In5AlP6 in Cm, under uniaxial strain of +3% in the [001] direction
functional: RPBE
hole effective mass (harmonic mean over directions): 0.183 mₑ

CuInPI in I212121, (100) in-plane biaxial strain of +1.5%
functional: PBEsol
strain-induced change in total energy: 1.647 meV/atom
average in-plane stress (σxx + σyy)/2 (tensile > 0): 0.708 GPa

In3Ga2AlAs6 in P3m1
functional: PBEsol
ΔHf: -0.23 eV/atom

BaLaFe2O6 in Fm-3m, spin-polarized, FM
functional: optB88-vdW
density of states within about 0.2 eV of the Fermi energy: 0.339 states/eV per atom
electron spin polarization in an energy window around EF: -46.32 %
maximum spin magnetic moment on a single atom: 2.747 μB

HfTiCu2Ge2 in Cmmm
functional: PBEsol
density of states within about 0.4 eV of the Fermi energy: 0.370 states/eV per atom
ΔE relative to the I4mm configuration: 0.434 meV/atom

CrPCl, free-standing 2D crystal, +1% in-plane uniaxial strain perpendicular to the shortest lattice vector
functional: HSEsol
net spin moment: 0.67 μB/atom

VMo3Ge4Si4 in Imm2
functional: revTPSS
density of states within about 0.4 eV of the Fermi energy: 0.281 states/eV per atom

HfNbO4 in R-3m
functional: PBEsol
density of states within about 0.2 eV of the Fermi energy: 0.965 states/eV per atom

TaS2, sheet, +0.75% biaxial strain in its plane
functional: r2SCAN
density of states within about 0.2 eV of the Fermi energy: 0.534 states/eV per atom
strain-induced change in total energy: 1.212 meV/atom
mean in-plane stress (σxx + σyy)/2 (negative in compression): 0.898 N/m

Mg2Zn3O5 in Imm2, +3% biaxial strain in the (010) plane, other dimensions held
functional: SevenNet-0 (machine-learned potential)
strain-induced change in total energy: 18.75 meV/atom
average in-plane stress (σxx + σyy)/2 (tensile > 0): 7.661 GPa

Mo4SSe7 in P3m1, -1.5% biaxial strain in the (0001) plane
functional: PBE+D3(BJ)
average volume per atom: 18.9 Å³ per atom

CdZn4S5 in R3m
functional: PBEsol
average volume per atom: 20.3 Å³ per atom

Mg2TiSiO6 in R3, under uniaxial strain of -2.4% in the [11-20] direction
functional: rigid-ion Morse (force field)
strain-induced change in total energy: 4.853 meV/atom
uniaxial tensile stress (negative in compression): -6.717 GPa

Si2N2O in Cmc21, -1% uniaxial strain along [100]
functional: PET-OMat-S (machine-learned potential)
average volume per atom: 12.1 Å³ per atom
measured: unstrained Si2N2O (Cmc21): volume 11.76 Å³/atom (diffraction)

A15 V3Si in Pm-3n, (111) in-plane biaxial strain of -2%
functional: PBE
computed band gap Eg: 0.00 eV
measured: unstrained V3Si (Pm-3n): band gap 0 eV (a metal, no gap)

AuBSi in P63/mmc
functional: MACE-MPA-0 (machine-learned potential)
remark: doubtful: it relaxed to a cell whose proportions differ from the given one's by over 8%
average volume per atom: 14.0 Å³ per atom